Calculated properties

Sn5Ge3Si2 [Imm2] | PET-MAD-S 1.6 (machine-learned potential) | mean atomic volume 28.3 Å³/atom
Al2Co [I4/mmm] | hybrid DFT (HSE06) | mean atomic volume 12.4 Å³/atom
WV2CrN4 [P-6m2], P-6m2 atomic arrangement with 9% mixed pairs | DFT (PBEsol) | mean atomic volume 8.7 Å³/atom
GaRuFe [P2_1/m] | MACE-MPA-0 (machine-learned potential) | mean atomic volume 13.5 Å³/atom
Bi2Ir2O7 [Fd-3m], +1.5% biaxial strain in the (111) plane | PET-OMAD-S (machine-learned potential) | mean atomic volume 12.6 Å³/atom
pyrochlore bismuth tin oxide [Fd-3m], +1% equibiaxial strain in (110) | hybrid DFT (HSE06) | mean atomic volume 13.7 Å³/atom
CaLaIrAu [Amm2] | PET-OMat-S (machine-learned potential) | mean atomic volume 24.9 Å³/atom
SnGa2Te [I-42d], uniaxial strain ∥ [100]: +1.5% | PET-OMat-S (machine-learned potential) | mean atomic volume 31.6 Å³/atom
Cd4SSe2Te [P-4m2] | DFT (r2SCAN) | mean atomic volume 29.5 Å³/atom
TaCs2OCl5 [I4mm] | DFT (PBEsol) | mean atomic volume 29.2 Å³/atom
B2 RuV [Pm-3m], under 16 GPa | DFT (r2SCAN) | mean atomic volume 12.6 Å³/atom; vs experiment: RuV (Pm-3m) at ambient pressure: volume 13.37 Å³/atom (diffraction)
MgSe2 [C2/c] | DFT (PBEsol) | mean atomic volume 24.1 Å³/atom
Cd2ZrSb [I-4m2] | hybrid DFT (HSE06) | mean atomic volume 21.9 Å³/atom
cubic gallium mononitride, uniaxial strain ∥ [110]: -1.6% | hybrid DFT (HSE06) | mean atomic volume 11.3 Å³/atom; vs experiment: unstrained GaN (P63mc): volume 11.52 Å³/atom (diffraction)
InYb [Pm-3m] | hybrid DFT (HSE06) | mean atomic volume 28.7 Å³/atom; vs experiment: volume 27.60 Å³/atom (diffraction)
GaAlAu10Sr2 [P-4m2], uniaxial strain ∥ [001]: -3% | DFT (PBEsol) | mean atomic volume 19.0 Å³/atom
Al3Cu2Ni2 [I4mm], +1.2% equibiaxial strain in (001) | DFT (r2SCAN) | mean atomic volume 12.1 Å³/atom
C6F15P [R-3], at 6 GPa | rVV10 | mean atomic volume 10.2 Å³/atom; vs experiment: C6F15P (R-3) at ambient pressure: volume 12.85 Å³/atom (100 K, diffraction)
MoPt2S6 [C2/m] | r²SCAN+rVV10 | mean atomic volume 19.1 Å³/atom
RhVTa5Sb [Pmm2] | DFT (PBEsol) | mean atomic volume 16.9 Å³/atom
AcLaBa2O4Br2 [Amm2] | MACE-MPA-0 (machine-learned potential) | mean atomic volume 25.9 Å³/atom
GaV2Cl6 [C2/m] | r²SCAN+rVV10 | mean atomic volume 22.5 Å³/atom
LaRhSi2 [Cmcm], -1% uniaxial strain along [010] | MACE-MPA-0 (machine-learned potential) | mean atomic volume 19.5 Å³/atom
Al8Cu3Ru [C222] | DFT (PBEsol) | mean atomic volume 14.8 Å³/atom